Computed values

compound  symmetry  method  remark  theoretical band gap including spin-orbit coupling [eV]  experiment
Hf2TiFe3  P4/mmm  r2SCAN  -  0.00  -
Ge4Ir3Y2  Cmce  r2SCAN  -  0.00  -
La3NSb3  C2/m  HSE06  -  0.00  -
NiSn3Sr  Cmmm  r2SCAN  -  0.00  NiSn3Sr (I4mm): band gap 0 eV (a metal, no gap)
GaPd2Te3  P-3m1  HSE06  -  0.00  -
La2YIr4Ge3  P-4m2  r2SCAN  -  0.00  -
AgBa2Sb  Amm2  HSE06  -  0.00  -
Hf2Zr2C3  C2/m  r2SCAN  -  0.00  -
CoRhTe6  R-3  r2SCAN  -  0.00  -
AlHf2Rh5  Pbam  r2SCAN  -  0.00  -
MgAuAs  F-43m  HSE06  -  0.00  -
AsBiSb2Y4  P2/m  HSE06  -  0.00  -
ordered Hf0.5Ti0.5Si2  Amm2  r2SCAN  -  0.00  -
CaPt4Si4Y  P4mm  r2SCAN  -  0.00  -
Ca3Ga3Pt2  Cmcm  r2SCAN  -  0.00  -
Pt6RhTa2  C2/m  r2SCAN  -  0.00  -
HgPa  P-6m2  r2SCAN  -  0.00  -
ordered Hf0.5Zr0.5Zn  P4/mmm  r2SCAN  -  0.00  -
Au7Ba2Ga2  C2/m  r2SCAN  -  0.00  -
TiVRuSn  F-43m  r2SCAN  -  0.00  -
AcI4La  P2/m  r2SCAN+rVV10  -  0.00  -
AmBa2Cu2O7Tl  Pmm2  r2SCAN  -  0.00  -
Al3Hf2Mn  R-3m  r2SCAN  -  0.00  -
Bi2Te3-type diindium tritelluride  -  HSE06  -  0.00  In2Te3 (α, F-43m): band gap 1.12 eV (thermal gap, Hall effect)
Ca5GeBr12  C2/m  HSE06  -  4.46  -
As2BiLa4Se  P2/m  r2SCAN+rVV10  -  0.00  -
BiLaPd  P63mc  HSE06  -  0.00  BiLaPd (F-43m): band gap 0.05 eV (polycrystal, Arrhenius slope of high-temperature resistivity)
Hf3NbB4  Amm2  r2SCAN  -  0.00  -
ErPbPd  P-62m  r2SCAN  4f levels left out  0.00  -
BiCa2Pd6Sb  C2/m  r2SCAN  -  0.00  -
GaIr2Ni5Si2  P4/mbm  r2SCAN  -  0.00  -
Au3Ga4La2Ni  P-4m2  r2SCAN  -  0.00  -